Simulation summary

Cu, (001) slab, ~7 Å thick, outermost Cu replaced by Sb by WC -> DOS within ~0.2 eV of EF 0.283 states/eV per atom
antifluorite Li2O, (111)-oriented surface, 16.0-Å-thick slab by PET-MAD-S 1.6+D3(BJ) (machine-learned potential) -> specific surface energy 1.02 J/m²
HfZrO4 (I41/a) by GGA-PBEsol (remark: doubtful) -> static k value 55.8 [experiment: Hf0.5Zr0.5O2 (orthorhombic Pca2_1 (ferroelectric), Pca21): static permittivity = 32 (film, 10 nm, 300 K, capacitance-electric field measurement)]
MgZnSn2O6 (R3), neutral missing tin atom (VSn) (site 1 of 2), 40-site supercell by DFT-LDA -> total magnetization of the cell 4 μB, largest on-site spin moment 0.540 μB
Ga2PSb (Pmn21), (100)-oriented surface, 6.2-Å-thick slab by PBE+D3(BJ) -> E_vac − E_CBM 4.54 eV
Cr2I2ClBr3, ultrathin sheet by GGA-PBE (remark: doubtful: the cell and its end members may not have kept one structure) -> enthalpy of mixing from the two-dimensional end members Cr2Cl3Br3 and Cr2I3Br3 of the same structure type 0.232 meV per atom
InAlN2 (P3m1), (11-20)-oriented surface, 6.7-Å-thick slab by GGA-PBE -> E_vac − E_CBM 4.31 eV
SiGe (R-3m), phosphorus dopant on a germanium site (PGe), -1% biaxial strain in the (0001) plane (cubic {111}), 1 in 14 substituted by MACE-MPA-0 (machine-learned potential) -> energy of substitution -0.20 eV